LaScAl2N4 (R-3m); PET-OMat-S (machine-learned potential); E_f -1.19 eV atom⁻¹
PdSe2 (P6_3/mmc); rev-vdW-DF2; DOS within ~0.2 eV of EF 0.557 states/eV per atom; energy difference ΔE vs. the pyrite-type (Pa-3) polymorph 221.7 meV atom⁻¹
MoW2Nb (Pm), pressurized to 2 GPa; PBE; volume per atom 16.3 Å^3/atom
Sn5C3 (P-43m); PBEsol; density 6.521 g/cm3; mean nearest-neighbour distance 2.321 angstrom; unit cell dimension a 5.432 angstrom; average distance from the Sn site to its 4 nearest neighbors 2.411 angstrom
WTa3C2N2 (Cm); PET-OMAD-S (machine-learned potential) (remark: without LO-TO splitting); maximum zone-center phonon frequency (no LO-TO splitting) 698 cm⁻¹
ZnSnTe2 (R-3m); PBEsol; DOS within ~0.2 eV of EF 0.323 states/eV per atom; Fermi-surface average of vF 7.919 10⁵ m/s
Al3Ga3As4P2 (Cm); PET-OMAD-S+D3(BJ) (machine-learned potential); volume per atom 21.3 Å^3/atom
VAg3O4 (C2/c), -0.75% isotropic strain within the (001) plane; r2SCAN; lowest zone-center optical phonon frequency (negative if imaginary) 40.16 cm⁻¹; direction-averaged optical dielectric constant 5.762; mean long-wavelength refractive index 2.400
TaSe2 (P6_3/mmc); r²SCAN+rVV10 (remark: without LO-TO splitting); maximum zone-center phonon frequency (no LO-TO splitting) 266 cm⁻¹
wurtzite CdS, biaxially strained by +2.4% in the (0001) plane, cell otherwise fixed; PET-MAD-S 1.6+D3(BJ) (machine-learned potential); E(ε) − E(0) 12.20 meV atom⁻¹; mean in-plane stress σ∥ (positive = tensile) 3.120 GPa
TaSnTe4, sheet, +1% biaxial strain in its plane; PBEsol; E(ε) − E(0) 1.750 meV atom⁻¹; mean in-plane stress (σxx + σyy)/2 (negative in compression) 0.583 N/m
Ta2AlLaO8 (C2), -1% isotropic strain within the (100) plane; MACE-MPA-0 (machine-learned potential); E(ε) − E(0) 1.916 meV atom⁻¹; mean in-plane stress σ∥ (positive = tensile) -2.281 GPa
rutile (TiO2); optB86b-vdW; volume per atom 10.5 Å^3/atom [experiment: volume = 10.39 Å³/atom (300 K, diffraction)]
PtZrSn2S4Se4, two-dimensional crystal, uniaxial strain εyy = +1.5%, y in-plane and ⊥ shortest lattice vector; r2SCAN; in-plane lateral strain -0.418 %
Hf3SiO8 (P-43m); PBE; Voigt-Reuss-Hill Poisson ratio ν_VRH 0.331; isotropic aggregate VP 6.257 km s⁻¹; shear sound speed (polycrystalline) 3.149 km s⁻¹; ΘD (elastic) 479.5 K
TiAl2PbO6 (Imm2); PBE; E_f -2.44 eV atom⁻¹
VCoHfSi2 (I-4m2); MACE-MPA-0 (machine-learned potential); E_f -0.56 eV atom⁻¹
LiCuTi4S8 (F-43m), +2% uniaxial strain along [111]; GFN1-xTB (tight binding); volume per atom 17.5 Å^3/atom
AuPt (R-3m); PBEsol; unit cell dimension a 2.817 angstrom; unit-cell parameter c 14.05 angstrom; density 20.22 g/cm3; mean nearest-neighbour distance 2.817 angstrom; smallest first-neighbour distance of gold 2.817 angstrom; distance from Au to its farthest first-shell neighbor 2.851 angstrom
Rh6PbGe (P-6m2); SevenNet-0 (machine-learned potential); second-order elastic constant C11 148.6 GPa; second-order elastic constant C12 242.7 GPa; second-order elastic constant C13 150.5 GPa; second-order elastic constant C33 253.6 GPa; second-order elastic constant C44 -7.47 GPa
ZnAg2SiO4 (P-3m1); PBE+D3(BJ); unit cell dimension a 2.834 angstrom; unit-cell parameter c 14.35 angstrom; density 6.212 g/cm3; mean nearest-neighbour distance 1.978 angstrom
LiZn (R-3m); PBEsol; unit cell dimension a 2.699 angstrom; unit-cell parameter c 13.62 angstrom; density 4.193 g/cm3; mean nearest-neighbour distance 2.699 angstrom; smallest first-neighbour distance of zinc 2.699 angstrom; distance from Zn to its farthest first-shell neighbor 2.754 angstrom
Fe2RuNi (R-3m); PW91; net magnetization 1.19 μB per atom
NiYBO4 (Pnma); r2SCAN; net magnetization 0.00 μB per atom